Computed values

crystal, symmetry, expt., method, result
Ga₄Al₂P₅As, Cm, -, DFT-PBEsol, G_H 47.70 GPa; E_VRH 120.0 GPa; VRH Poisson's ratio 0.258; empirical Vickers hardness estimate 7.203 GPa
ZrSn₃S₈, P3̄m1, -, PET-MAD-S 1.6+D3(BJ) (machine-learned potential), G_H 22.24 GPa; E_VRH 55.78 GPa; elastic stiffness constant C11 123.4 GPa; elastic stiffness constant C12 38.39 GPa; elastic stiffness constant C13 13.07 GPa; elastic stiffness constant C33 35.40 GPa
YScIn₂N₄, Pmm2, -, DFT-PBEsol, "G_H 99.91 GPa; E_VRH 253.1 GPa; VRH Poisson's ratio 0.266; speed of sound (longitudinal, polycrystalline) 6.756 km/s; polycrystalline transverse sound velocity 3.812 km/s; Debye temperature Θ_D from the average sound velocity 541.6 K"
Al₃Ag, Pm3̄m, -, EAM (force field), "G_H 27.49 GPa; E_VRH 75.30 GPa; mixing energy relative to Al and Ag in the Fm3̄m structure -29.72 meV atom⁻¹; VRH Poisson's ratio 0.369; speed of sound (longitudinal, polycrystalline) 5.319 km/s; polycrystalline transverse sound velocity 2.420 km/s"
BaSrNF, R3m, -, DFT-PBE, G_H 23.75 GPa; E_VRH 61.00 GPa; elastic stiffness constant C11 99.19 GPa; elastic stiffness constant C12 30.21 GPa; elastic stiffness constant C13 24.94 GPa
K₂MgH₂F₂, I4/mmm, -, SevenNet-l3i5 (machine-learned potential), G_H 20.57 GPa; E_VRH 47.83 GPa; elastic stiffness constant C11 73.10 GPa; elastic stiffness constant C12 17.45 GPa; elastic stiffness constant C13 7.84 GPa; elastic stiffness constant C33 27.27 GPa
Zn3SeTe2, P3m1, -, Stillinger-Weber (force field), G_H 28.30 GPa; E_VRH 74.76 GPa; elastic stiffness constant C11 114.6 GPa; elastic stiffness constant C12 54.23 GPa; elastic stiffness constant C13 45.31 GPa; elastic stiffness constant C33 107.5 GPa
NiPd, P3̄m1, -, EAM (force field), G_H 52.07 GPa; E_VRH 140.7 GPa; elastic stiffness constant C11 241.7 GPa; elastic stiffness constant C12 122.1 GPa; elastic stiffness constant C13 107.4 GPa; elastic stiffness constant C33 258.0 GPa
Cs₂Li₂Br₃Cl, P4mm, -, DFT-r2SCAN, G_H 7.12 GPa; E_VRH 18.75 GPa; frequency of the highest optical mode at Γ in the computed cell 379.4 cm⁻¹; alloy formation enthalpy from the P4/nmm parent compounds CsLiBr₂ and CsLiCl₂ 8.477 meV atom⁻¹; VRH Poisson's ratio 0.316
CdTe, -, "shear modulus = 13.9 GPa (polycrystal), Young's modulus = 35.9 GPa (ceramic, 298 K, hot pressed), C11 = 53 GPa (zincblende), C12 = 37.4 GPa (single crystal, 300 K), C44 = 19.57 GPa (cubic, single crystal, 77 K, constant electric field), Poisson's ratio = 0.41 (zincblende)", DFT-PBE, G_H 13.80 GPa; E_VRH 36.69 GPa; elastic stiffness constant C11 47.16 GPa; elastic stiffness constant C12 30.23 GPa; elastic stiffness constant C44 19.14 GPa; VRH Poisson's ratio 0.330
K₂Y₂S₃O, Pm, -, MACE-MPA-0 (machine-learned potential), "G_H 25.92 GPa; E_VRH 64.37 GPa; frequency of the highest optical mode at Γ in the computed cell 374.2 cm⁻¹; alloy formation enthalpy from the R3̄m parent compounds KYS₂ and KYO₂ 52.75 meV atom⁻¹; VRH Poisson's ratio 0.242; speed of sound (longitudinal, polycrystalline) 4.921 km/s"
ilmenite LiNbO₃, -, "LiNbO3 (R3c): shear modulus = 68 GPa, Young's modulus = 170 GPa", DFT-PBEsol, G_H 44.00 GPa; E_VRH 113.1 GPa; elastic stiffness constant C11 219.0 GPa; elastic stiffness constant C12 103.9 GPa; elastic stiffness constant C13 21.83 GPa; elastic stiffness constant C33 122.8 GPa
Sn2GeSi, P-4m2, -, PET-MAD-S 1.6 (machine-learned potential), G_H 24.39 GPa; E_VRH 63.60 GPa; elastic stiffness constant C11 91.39 GPa; elastic stiffness constant C12 28.12 GPa; elastic stiffness constant C13 43.13 GPa; elastic stiffness constant C33 74.97 GPa
W4Ag, I4/mmm, -, MACE-MPA-0 (machine-learned potential), G_H 79.66 GPa; E_VRH 213.4 GPa; elastic stiffness constant C11 310.4 GPa; elastic stiffness constant C12 203.0 GPa; elastic stiffness constant C13 169.7 GPa; elastic stiffness constant C33 295.0 GPa
FePtPdNi, Pmmm, -, PET-OMat-S (machine-learned potential), G_H 84.18 GPa; E_VRH 210.7 GPa; VRH Poisson's ratio 0.252
InAlO₃, R3c, -, DFT-PBE, G_H 94.38 GPa; E_VRH 238.4 GPa; elastic stiffness constant C11 351.5 GPa; elastic stiffness constant C12 142.8 GPa; elastic stiffness constant C13 81.35 GPa; elastic stiffness constant C33 239.5 GPa
Ga₄SbP₃, P4̄3m, -, PBE+D3, "G_H 44.02 GPa; E_VRH 108.8 GPa; alloy formation enthalpy from the F4̄3m parent compounds GaSb and GaP 63.45 meV atom⁻¹; VRH Poisson's ratio 0.235; empirical Vickers hardness estimate 6.647 GPa; speed of sound (longitudinal, polycrystalline) 5.311 km/s"
SnGe₃Hf₂N₈, Pm, -, PET-MAD-S 1.6 (machine-learned potential), "G_H 37.67 GPa; E_VRH 101.0 GPa; frequency of the highest optical mode at Γ in the computed cell 888.5 cm⁻¹; VRH Poisson's ratio 0.340; speed of sound (longitudinal, polycrystalline) 4.855 km/s; polycrystalline transverse sound velocity 2.390 km/s"
zinc blende SiGe, F4̄3m, -, DFT-r2SCAN, G_H 63.87 GPa; E_VRH 153.0 GPa; elastic stiffness constant C11 148.8 GPa; elastic stiffness constant C12 52.02 GPa; elastic stiffness constant C44 76.89 GPa
Pt₂CoNi₅, Immm, -, MACE-MPA-0 (machine-learned potential), "G_H 96.39 GPa; E_VRH 252.2 GPa; frequency of the highest optical mode at Γ in the computed cell 268.4 cm⁻¹; alloy formation enthalpy from the Cmmm parent compounds PtNi₃ and PtCo₃ 8.59 meV atom⁻¹; VRH Poisson's ratio 0.308; speed of sound (longitudinal, polycrystalline) 5.282 km/s"
Mg₂Ag₄SiGeTe₈, C2, -, MACE-MPA-0 (machine-learned potential), G_H 11.43 GPa; E_VRH 30.90 GPa; frequency of the highest optical mode at Γ in the computed cell 308.7 cm⁻¹; alloy formation enthalpy from the I4̄ parent compounds MgAg₂GeTe₄ and MgAg₂SiTe₄ -0.227 meV atom⁻¹
Nb2BP, P63/mmc, -, PET-MAD-S 1.6 (machine-learned potential), G_H 132.3 GPa; E_VRH 322.8 GPa; elastic stiffness constant C11 321.2 GPa; elastic stiffness constant C12 96.12 GPa; elastic stiffness constant C13 134.4 GPa; elastic stiffness constant C33 364.2 GPa
Sr3Ca3Au2Zn2, Amm2, -, PET-OMAD-S (machine-learned potential), "G_H 13.66 GPa; E_VRH 35.74 GPa; frequency of the highest optical mode at Γ in the computed cell 164.3 cm⁻¹; VRH Poisson's ratio 0.309; speed of sound (longitudinal, polycrystalline) 3.107 km/s; polycrystalline transverse sound velocity 1.635 km/s"
NbMo, Cmm2, -, PET-MAD-S 1.6 (machine-learned potential), G_H 56.99 GPa; E_VRH 151.4 GPa; VRH Poisson's ratio 0.328